Simulation summary

Cu2SiTe3 (Cc) by PBEsol → atomic volume 25 Å^3/atom
In3AlP2Sb2 (P-4m2) by HSE06 → atomic volume 28 Å^3/atom
BaFe4O7 (P63/m), +1.5% uniaxial deformation along [1-100] by MACE-MPA-0 (machine-learned potential) (remark: not the ground state) → atomic volume 14 Å^3/atom; vs expt.: unstrained BaFe4O7 (P63/m): volume = 13.27 Å³/atom (diffraction)
MgCdZn4S2Se4 (P1) by r2SCAN → atomic volume 23 Å^3/atom
Pb2HFBr2 (P-4m2) by HSE06 → crystal density 7.145 g/cm^3, nearest-neighbor distance averaged over all atoms 2.733 Å, lattice parameter a 4.124 Å, c-axis lattice parameter 8.122 Å, mean Pb-site bond distance (CN = 4) 2.504 Å
CaF2 (Fm-3m), -1% uniaxial strain along [111] by r2SCAN → effective mass of electrons 0.56 m0
Bi2SbS2 (C2/m) by CHGNet 0.3.0 (machine-learned potential) → atomic volume 30 Å^3/atom
Hg2Zn3Se2STe2 (P1), P1 chemical order, 59% hetero-pairs by PBEsol → crystal density 6.599 g/cm^3, nearest-neighbor distance averaged over all atoms 2.479 Å, lattice parameter a 7.285 Å, b lattice parameter 8.393 Å, c-axis lattice parameter 9.390 Å
ZrSi2 (Cmcm) by rSCAN → average DOS within approximately ±0.2 eV of the Fermi level 0.236 states/eV per atom
Mn3FeCoGe3 (P6322) by MS-B86bl → magnetic moment 1.5 μ_B/atom
Ta3Ru (P4/mmm), biaxial ε∥ = +1.5%, (001) plane by PBEsol → average DOS within approximately ±0.2 eV of the Fermi level 0.460 states/eV per atom, average Fermi velocity 5.313 10⁵ m/s, E(ε) − E(0) 9.142 meV/atom, direction-averaged in-plane stress σip (positive for tension) 5.807 GPa
chalcopyrite CuInTe2 by r2SCAN → lattice parameter a 6.233 Å, c-axis lattice parameter 12.49 Å, crystal density 5.937 g/cm^3, nearest-neighbor distance averaged over all atoms 2.645 Å; vs expt.: a = 6.179, c = 12.36 Å, density = 6 g/cm³ (chalcopyrite)
FeRhPd2 (P4/mmm), up-up-down magnetic order by LDA → average DOS within approximately ±0.4 eV of the Fermi level 1.142 states/eV per atom, spin polarization near the Fermi level -1.35 %, largest local spin magnetic moment μ_spin 3.105 Bohr magnetons
WTiSiC3 (P3m1) by r2SCAN → formation energy per atom 0.0 eV per atom
VW2Se4Te2 (P3m1) by HSE06 → magnetic moment 0.1 μ_B/atom
V4Nb2MoWSe16 (Amm2) by r2SCAN+rVV10 → largest local spin magnetic moment μ_spin 1.129 Bohr magnetons
UCo2Ni2In (Pm) by r2SCAN → average DOS within approximately ±0.4 eV of the Fermi level 1.029 states/eV per atom, configurational energy (Imm2 ordering taken as zero) -2.808 meV/atom
Cu3Ag3Sn2Sb2 (Pm) by r2SCAN-L (remark: doubtful: it includes the strain energy of another functional's geometry) → formation energy per atom 0.1 eV per atom
SbAlCl6 (C2/m), +0.5% biaxial strain in the (010) plane by rev-vdW-DF2 → E(ε) − E(0) -0.018 meV/atom, direction-averaged in-plane stress σip (positive for tension) 0.050 GPa
NbNi2Fe (P4/mmm) by PBEsol → orbital magnetic moment μL of the most magnetic species 0.045 Bohr magnetons
Pd4InGa5 (Cm) by rMS-RPBEl → atomic volume 17 Å^3/atom
CdP2 (Pna21) by HSE12 → calculated Eg^dir 2.709 eV; vs expt.: CdP2 (P43212): band gap = 2.02 eV (single crystal, 293 K)
Mg2CdSn3O6 (Cm) by r2SCAN → calculated Eg^dir 2.037 eV
TiNb4 (C2/m), +1.6% [100] uniaxial strain, lateral dimensions fixed by r2SCAN+rVV10 → average DOS within approximately ±0.2 eV of the Fermi level 1.328 states/eV per atom